DFT results

r2SCAN+D3(BJ) gives C6H2B2F2Se4 in P-1 (remark: doubtful) an average electron effective mass of 1.17 mₑ. r²SCAN gives ZnN6 in C2 (remark: doubtful) an average electron effective mass of 1.38 mₑ. LDA predicts that CSe in Pnma has an average electron effective mass of 1.63 mₑ. r²SCAN predicts that ordered Fr2KI0.5Cl2.5 in P-3m1 (at p = 2 GPa) has an average electron effective mass of 0.42 mₑ. LDA predicts that ScZn3AlO6 in R3m (at p = 4.5 GPa) has an average electron effective mass of 0.35 mₑ. rVV10 gives C7H8S in P2_1 an average electron effective mass of 1.39 mₑ. GGA-PBEsol gives Bi2S3 in P31c (+1.6% biaxial strain in the (0001) plane) an average electron effective mass of 0.23 mₑ. Measurements on Bi2S3 (Pnma) find an electron mass of 0.76 m_e (polycrystal, 3.4e+19 carriers per cm³, 295 K). GGA-PBEsol gives RbMnSb in P4/nmm (remark: doubtful) an average electron effective mass of 1.50 mₑ. vdW-DF3-opt1 gives NaCu2VS4 in P-42m an average electron effective mass of 2.96 mₑ. GLLB-SC gives H3PSe4 in Cm (remark: doubtful) an average electron effective mass of 1.35 mₑ. r2SCAN+rVV10 gives Mg5BeNiO8 in Immm an average electron effective mass of 0.94 mₑ. r²SCAN gives ordered Rb0.5K0.5Cu2Cl2I in Pm ((100) in-plane biaxial strain of +4.5%) an average electron effective mass of 0.40 mₑ.